DFT results

Formula; Symmetry; Case; experiment; Theory; Remark; E_vac − E_VBM [eV]
Ca2B2O5; P2_1/c, #14; (10-4)-oriented surface, top layer O, then 2 O, from the bulk band edges; -; DFT-HSE06; -; 7.02
Ba2Al6O11; Pnnm, #58; (001)-oriented surface, top layer AlO2 (out of AlO4), then Ba4Al2O6, from the bulk band edges; -; DFT-r2SCAN; -; 5.34
Ga-1212 (Sr2PrCu2GaO7); -; (310)-oriented surface, top layer Cu, then Ga, from the bulk band edges; -; DFT-r2SCAN; 4f levels left out; 4.12
BaVOF4; Fdd2; (110) surface, ending in OF over F, from the bulk band edges; -; r²SCAN+U; -; 6.27
Sr2Cu2ZrS5; C2/m, #12; (010)-oriented surface, top layer Sr2Cu2ZrS5, then Sr2Cu2ZrS5, from the bulk band edges; -; DFT-HSE06; -; 4.67
Cu3PSe4; I-42m; (110) surface, ending in Se over 2 Cu, from the bulk band edges; -; DFT-HSE06; -; 6.06
NiPS3; C2/m, #12; (001)-oriented surface, top layer 3 S, then P, from the bulk band edges; NiPS3 (C2/m): ionisation energy = 6.2 eV (UV photoelectron spectroscopy); DFT-HSE06; -; 6.78
AgCuAl2Te4; I-4; (101) surface, ending in Te over Al, from the bulk band edges; -; r²SCAN+rVV10; -; 5.18
gamma-Y2Si2O7; P2_1/c, #14; (011)-oriented surface, top layer YO, then O, from the bulk band edges; -; DFT-HSE06; -; 7.05
NiNb2O6; P42/mnm; (100) surface, ending in 3 O over NiNb2, from the bulk band edges; -; r²SCAN+U; -; 8.13
SrBiTaO6; P-31c, #163; (0001)-oriented surface, top layer a half layer of Sr, then 3 O, from the bulk band edges; -; DFT-r2SCAN; -; 5.68
La3Ta2N5Se2; I4/mmm, #139; (101)-oriented surface, top layer a half layer of La, then N, from the bulk band edges; -; DFT-HSE06; -; 3.90
La2TeF4; R-3m, #166; (0001)-oriented surface, top layer F, then F and La, from the bulk band edges; -; DFT-r2SCAN; -; 4.04
Mg2Ge2As3P; C2, #5; (30-1)-oriented surface, top layer Mg2Ge2As3P, then Mg2Ge2As3P, from the bulk band edges; -; DFT-HSE06; -; 5.53
sulvanite-type Cu3TaS4; -; (100)-oriented surface, top layer a half layer of Cu, then 2 S, from the bulk band edges; -; DFT-HSE06; -; 5.26
BaLaAgSe2S; Cmcm, #63; (130)-oriented surface, top layer Ag, then BaS, from the bulk band edges; -; r²SCAN+rVV10; -; 4.59